Simulation summary

| compound | symmetry | case | experiment | method | remark | calculated band-gap energy [eV] |
|---|---|---|---|---|---|---|
| (100) SrTe<sub>3</sub> surface | P-42<sub>1</sub>m | 3.9 Å thick | - | HSE06 | - | 1.32 |
| Ga<sub>2</sub>V<sub>2</sub>O<sub>7</sub> | C2/m | - | - | PBEsol | doubtful: the gap is so narrow that the bands may be crossed or inverted | 0.14 |
| ScMnSi | P4/nmm | (001) surface, 13.3 Å film | - | mBEEF | - | 0.00 |
| CaPd2Sn | - | (001) film, about 11 Å thick (on the ordered crystal's own axes), with Cd for the outermost Ca | - | HSE12 | - | 0.00 |
| cobalt digermanide (CoGe<sub>2</sub>) | - | thin (100)-oriented layer, ~7 Å thick | - | HISS+SOC | - | 0.00 |
| Fe2Pt2Ni5 | - | (100) film, about 12 Å thick (on the ordered crystal's own axes), with Co for the outermost Ni | - | r²SCAN | - | 0.00 |
| MgLaAgIn | F-43m | - | - | HSE03+SOC | - | 0.00 |
| Cu2ZnI4 | I-42m | (101) surface, 15.9 Å film | Cu2ZnI4 (I-42m): band gap 3.1 eV (film, optical absorption) | r²SCAN+D3(BJ)-ATM | - | 2.43 |
| SrLa<sub>2</sub>Ag | P4mm | - | - | HSE03 | - | 0.00 |
| Fe<sub>2</sub>PdMn<sub>6</sub> | C2/m | - | - | PBEsol+DMFT | not the ground state | 0.00 |
| (010) Hf<sub>2</sub>WTiO<sub>8</sub> surface | Cmm2 | 10.1 Å thick | - | PBEsol | - | 0.00 |
| ScSnGe2 | No. 63 | - | - | PBEsol | - | 0.00 |